r2SCANh run on MnO2 [I41/amd] finished: largest local moment = 2.49 Bohr magnetons, magnetization = 0.00 T, energy of the lowest non-ferromagnetic order relative to the ferromagnetic state = -39 meV per magnetic atom [experimental value: MnO2 (P42/mnm): ordered moment = 2.34 μB (for Mn)]
DFT-r2SCAN run on Mn5NbO12 [C2/m] (remark: the magnetic order is undecided) finished: largest local moment = 2.65 Bohr magnetons, magnetization = 0.00 T, abs((N_↑ − N_↓)/(N_↑ + N_↓)) at EF = 0.0 %, energy of the lowest non-ferromagnetic order relative to the ferromagnetic state = -23 meV per magnetic atom